DFT results

Compound & Space group & System & Theory & Volume per atom [A^3/atom] & experiment \\
\hline
MnGaGe & P4/nmm & -3.6% biaxial strain in the (100) plane & PBEsol & 13.9 & - \\
TaW$_{2}$N$_{3}$ & R32, rhombohedral & - & optB88-vdW & 10.6 & - \\
cesium orthoborate & P6$_{3}$/m, hexagonal & - & PBEsol & 28.8 & - \\
WMo$_{2}$Ni & I4/mmm, tetragonal & - & PBEsol & 14.3 & - \\
NaAg4Br5 & I4/mmm & +0.8% biaxial strain in the (001) plane & HSE06 & 25.3 & - \\
palladium dioxide & Pa-3, cubic & - & LDA & 10.5 & - \\
Al$_{2}$SSe$_{2}$ & I4$_{1}$md, tetragonal & - & MACE-MPA-0 (machine-learned potential) & 27.8 & - \\
anti-CdI2-type dititanium oxide & - & - & HSE06 & 11.9 & - \\
LiCuIn$_{2}$Te$_{4}$ & I-42m, tetragonal & - & r2SCAN & 31.6 & - \\
SrMgRh$_{2}$N$_{2}$ & P4/mmm, tetragonal & - & PBEsol & 15.8 & - \\
HfAu$_{2}$Ga & P4/mmm, tetragonal & - & r2SCAN+SOC & 18.0 & - \\
Ta2Ni3Ir & R-3m & - & r2SCAN-L & 13.6 & - \\
ordered HgSn$_{0.5}$Ge$_{0.5}$As$_{2}$ & I-4, tetragonal & - & LDA & 25.9 & - \\
RuNi$_{2}$Al$_{3}$ & P4/mmm, tetragonal & - & r2SCAN & 12.3 & - \\
MgRuSn2O6 & C2/m & - & PBEsol & 11.5 & - \\
CaLa$_{2}$Se$_{3}$ & P-3m1, trigonal & - & PET-OMat-S (machine-learned potential) & 27.9 & - \\
LaCo$_{2}$Ge$_{2}$ & I4/mmm, tetragonal & - & r2SCAN & 17.0 & - \\
AlScInN$_{3}$ & P2/m, monoclinic & - & MACE-MPA-0 (machine-learned potential) & 11.1 & - \\
POFCl$_{2}$ & P2$_{1}$/c, monoclinic & at 8 GPa & r2SCAN+D3(BJ) & 15.7 & - \\
ordered Ta$_{3}$Se$_{0.5}$S$_{0.5}$ & Pm-3, cubic & - & HSE06 & 16.7 & - \\
TiVInC & P-6m2, hexagonal & - & BLYP & 15.0 & - \\
PtAl$_{4}$Ge & P4/mmm, tetragonal & - & rev-vdW-DF2 & 18.1 & - \\
TiNi6Si4 & P-6m2 & - & r2SCAN & 11.7 & - \\
zinc-blende cadmium(II) sulfide & F-43m, cubic & +2.4% uniaxial strain along [111] & LDA & 24.3 & unstrained CdS (F-43m): volume 24.81 Å³/atom (diffraction) \\